First-principles data

crystal  space group  case  observed  method  remark  result
hexagonal BN  No. 194  -  volume = 9.04 Å³/atom (diffraction)  PBE+rVV10L  -  atomic volume 9.4 Å3/atom
trigonal NbVC  No. 156  -  -  LDA  -  electronic DOS in a window of about ±0.2 eV centered on the Fermi energy 0.636 states/eV per atom; mean magnitude of the group velocity on the Fermi surface 2.429 10⁵ m/s
tetragonal SrZrO₃  No. 99  -  -  PBEsol  -  computed energy gap 3.33 eV
orthorhombic Ca₂ZrTiO₆  No. 38  -  -  PBE  -  atomic volume 13.9 Å3/atom
orthorhombic Al₂PbSnO₆  No. 25  -  -  PBE  -  formation energy -1.50 eV/atom
tetragonal CaTiB₄C₄  No. 83  (001) in-plane biaxial strain of -1%  -  PBEsol  -  perpendicular strain ε⊥ along the (001) normal 0.145 %
NiBr₂  -  2D sheet  -  rSCAN  -  net magnetization 0.67 μ_B/atom
tetragonal Co₃Ni₃Cd₂N₂  No. 115  -  -  PBEsol  -  computed energy gap 0.00 eV
PbSnPAs  R3m  -  -  PBE+D3(BJ)  doubtful  effective mass of electrons 0.39 m0
monoclinic TiMo₃C₄  No. 12  (001) in-plane biaxial strain of +1%  -  PBEsol  -  electronic DOS in a window of about ±0.2 eV centered on the Fermi energy 0.434 states/eV per atom; energy difference ΔE with respect to the unstrained lattice 4.105 meV/atom; mean biaxial stress (tension positive) 6.828 GPa
trigonal MgCdSSe  No. 156  (101̄0) in-plane biaxial strain of -2.4%  -  r2SCAN  -  static dielectric constant ε0 7.8
CoNiCu2  P4mm  -2.4% biaxial strain in the (001) plane  -  LDA  -  unit cell dimension a 2.389 Å; cell parameter along the c axis 7.210 Å; ρ 9.878 g cm⁻³; average nearest-neighbour interatomic distance 2.388 Å; shortest Cu nearest-neighbour distance 2.389 Å; longest Cu bond length in the first coordination shell 2.513 Å
AlB7N8  P-6m2  at 3 GPa  -  optB88-vdW  -  harmonic average of the effective mass of holes over crystal directions 1.361 m0
WMoTe₄  -  2D sheet  -  r²SCAN+rVV10  -  EA 3.80 eV
Ba2YCu3O8  P4/mmm  -  -  r2SCAN  -  electronic DOS in a window of about ±0.4 eV centered on the Fermi energy 0.450 states/eV per atom
Sr2HfTiO6  Amm2  -  -  PBE  -  atomic volume 13.3 Å3/atom
trigonal VCrRu₂N₄  No. 156  -  -  PBEsol  -  ρ 8.451 g cm⁻³; average nearest-neighbour interatomic distance 2.022 Å; unit cell dimension a 2.750 Å; cell parameter along the c axis 10.83 Å; V-site bond length averaged over the 6 nearest neighbours 2.009 Å
monoclinic Na₂In₂GeS₆  No. 9  [001] axis strained uniaxially by +1.6%  unstrained Na2In2GeS6 (Cc): band gap = 3.17 eV (powder, 298 K, UV-vis diffuse reflectance)  HSE06@PBE  -  computed energy gap 3.35 eV
tetragonal InGa₃Al₂N₆  No. 115  (001) in-plane biaxial strain of +3%  -  PBE  -  wavenumber of the lowest-lying optical phonon at the Brillouin zone centre (negative if imaginary) 96.42 cm^-1; ⟨ε∞⟩ 6.199
monoclinic RuFeS₄  No. 10  -  -  PBE  -  harmonic average of the effective mass of holes over crystal directions 0.839 m0
orthorhombic ZrGe₃O₈  No. 21  -  -  rigid-ion Morse (force field)  -  atomic volume 11.2 Å3/atom
tetragonal AgLu₂Ge₂  No. 127  fixed AgY₂Ge₂ cell  -  r2SCAN  -  electronic DOS in a window of about ±0.2 eV centered on the Fermi energy 0.415 states/eV per atom
monoclinic InGa₄N₃Sb₂  No. 8  -  -  PBEsol  -  N-site bond length averaged over the 4 nearest neighbours 2.011 Å
SnGeSi8C10  Pm  +5.4% shear strain between [001] and [010]  -  PBEsol  -  harmonic average of the effective mass of holes over crystal directions 0.613 m0; energy difference ΔE with respect to the unstrained lattice 13.47 meV/atom; shearing stress 7.221 GPa
SnSi5Ge6  C2  -1% biaxial strain in the (010) plane  -  PBE  -  atomic volume 23.0 Å3/atom
trigonal Hf₂ZrO₆  No. 164  under an applied pressure of 10 GPa  -  r2SCAN  -  unit cell dimension a 3.532 Å; cell parameter along the c axis 8.652 Å; ρ 9.665 g cm⁻³; average nearest-neighbour interatomic distance 2.154 Å; shortest Zr nearest-neighbour distance 2.170 Å; longest Zr bond length in the first coordination shell 2.187 Å
Si5GeP8  Cc  -  -  WC  -  computed energy gap 0.50 eV
tetragonal Sn₂GeSi  No. 115  (001) in-plane biaxial strain of -0.5%  -  PBEsol  -  unit cell dimension a 4.263 Å; cell parameter along the c axis 6.071 Å; ρ 5.089 g cm⁻³; average nearest-neighbour interatomic distance 2.609 Å; shortest Sn nearest-neighbour distance 2.601 Å; longest Sn bond length in the first coordination shell 2.632 Å
monoclinic Al₂Ga₂SiO₈  No. 12  -  -  PBEsol  -  atomic volume 9.9 Å3/atom
hexagonal WMo₂N₃  No. 187  -  -  PBEsol  -  atomic volume 9.9 Å3/atom
FeB-type HfSi  No. 62  -  -  LDA  -  electronic DOS in a window of about ±0.4 eV centered on the Fermi energy 0.268 states/eV per atom
orthorhombic ZrNb₃O₈  No. 25  -  -  SevenNet-0 (machine-learned potential)  without LO-TO splitting  ω_max(Γ) 718 cm^-1